Task: estimate the PBEsol result for trigonal Cd5Se3Te3Zn (space group P3m1).
Answer: E_f -0.46 eV per atom

Task: estimate the HSE06 result for orthorhombic gallium aluminum arsenide (GaAlAs2) (space group Pmc21).
Answer: calculated band gap Eg 1.78 eV

Q: What does r²SCAN give for CdPb2SnS4 (space group C2/m)?
A: The incompressibility is 60 GPa.

Q: What does r2SCAN+SOC give for hexagonal GeRu3Si2Ta3 (space group P-62m) (cell parameters taken from Hf3Ru3GeSi2)?
A: The density of states within about 0.2 eV of the Fermi energy is 0.933 states/eV per atom.

Task: estimate the vdW-DF2 result for tetragonal SSb2Sr4 (space group I4/mmm).
Answer: ΘD (elastic) 193.3 K

Task: estimate the r²SCAN result for trigonal silver indium gallium oxide (Ag2InGaO4) (space group P-3m1).
Answer: V/N 13.4 Å3/atom

Task: estimate the PBEsol result for rhombohedral zinc gallium bismuth oxide (Zn2GaBiO6) (space group R3).
Answer: V/N 11.1 Å3/atom

Task: estimate the PBEsol result for trigonal F6GeMg (space group P-31c).
Answer: strong-absorption onset (α = 10 μm⁻¹) 6.569 eV, 589 nm reflectivity 3.622 %, RI at 589 nm 1.470, optical extinction coefficient at a wavelength of 589 nm 0.000, RI at 193 nm 1.681 and optical extinction coefficient at a wavelength of 193 nm 0.134

In experiments on AlO4P (P3121), the volume is 12.86 Å³/atom (diffraction).
Task: estimate the SevenNet-0 (machine-learned potential) result for low-cristobalite AlO4P.
Answer: V/N 15.8 Å3/atom

Q: What does PBEsol give for tetragonal Co4AgTi5 intermetallic (space group P4/mmm)?
A: The elastic stiffness coefficient c44 is 59.55 GPa, the largest atomic spin magnetic moment is 0.740 Bohr magnetons, the Poisson's ratio νH in the Hill approximation is 0.359, the longitudinal sound velocity vl (polycrystalline) is 5.648 km s⁻¹, the polycrystalline transverse sound velocity is 2.647 km s⁻¹ and the ΘD (elastic) is 372.6 K.

Task: estimate the r²SCAN result for PrMo2Si2C (space group P4/mmm) (-1.5% biaxial strain in the (001) plane) (remark: 4f levels left out).
Answer: calculated band gap Eg 0.00 eV

Q: What does LDA give for trigonal gallium scandium nitride (GaScN2) (space group P-3m1) (remark: doubtful: it includes the strain energy of another functional's geometry)?
A: The E_f is -1.50 eV per atom.

Q: What does PBEsol give for CdZn4O5 (space group Immm)?
A: The E_f is -1.26 eV per atom.

Task: estimate the r²SCAN result for tetragonal CoPd3Ni4 intermetallic (space group I4/mmm).
Answer: V/N 12.4 Å3/atom

Task: estimate the TASK result for orthorhombic Cl2CuH4O2 (space group Pmna) (at p = 7.5 GPa).
Answer: hole conductivity effective mass (directional harmonic mean) 2.720 m0 and largest atomic spin magnetic moment 0.662 Bohr magnetons

Task: estimate the PET-MAD-S 1.6 (machine-learned potential) result for orthorhombic F4H2Sr (space group Fddd).
Answer: G_VRH 15.62 GPa, VRH-averaged elastic modulus E 42.46 GPa, Poisson's ratio νH in the Hill approximation 0.359, longitudinal sound velocity vl (polycrystalline) 4.729 km s⁻¹, polycrystalline transverse sound velocity 2.216 km s⁻¹ and ΘD (elastic) 321.3 K

Q: What does r²SCAN give for monoclinic rhenium gallium carbide (Re2GaC) (space group C2/m)?
A: The minimum nearest-neighbour distance for Re is 2.123 Å.

Q: What does PBEsol+DMFT give for tetragonal BrCs2F6Fe (space group I4/mmm)?
A: The calculated band gap Eg is 4.04 eV.

Task: estimate the HSE06+BSE result for La2Hf2O7 (space group C2/m).
Answer: n(589 nm) with excitonic effects 1.954

Q: What does PET-MAD-S 1.6+D3(BJ) (machine-learned potential) give for orthorhombic Ag2BiIn4SbSe4 (space group C222)?
A: The G_VRH is 12.20 GPa, the VRH-averaged elastic modulus E is 33.66 GPa, the Poisson's ratio νH in the Hill approximation is 0.380, the longitudinal sound velocity vl (polycrystalline) is 3.224 km s⁻¹, the polycrystalline transverse sound velocity is 1.419 km s⁻¹ and the ΘD (elastic) is 153.2 K.

Q: What does PBEsol give for tetragonal MnPt4Zn intermetallic (space group P4/mmm) (remark: not the ground state)?
A: The polycrystalline transverse sound velocity is 2.071 km s⁻¹ and the ΘD (elastic) is 285.1 K.

Q: What does MACE-MPA-0 (machine-learned potential) give for rhombohedral Br12CrCs4Ge (space group R-3m) (remark: without LO-TO splitting)?
A: The highest phonon wavenumber at q = 0 (without LO–TO splitting) is 218 cm-1.

Task: estimate the OFR2 result for trigonal AlCu3GaHf2Ni (space group P3m1) (under biaxial strain of +2.25% in the (0001) plane).
Answer: density of states within about 0.4 eV of the Fermi energy 0.416 states/eV per atom

Task: estimate the PBEsol result for rhombohedral indium magnesium antimonide (InMgSb) (space group R3m) (under biaxial strain of -2.4% in the (0001) plane).
Answer: V/N 26.4 Å3/atom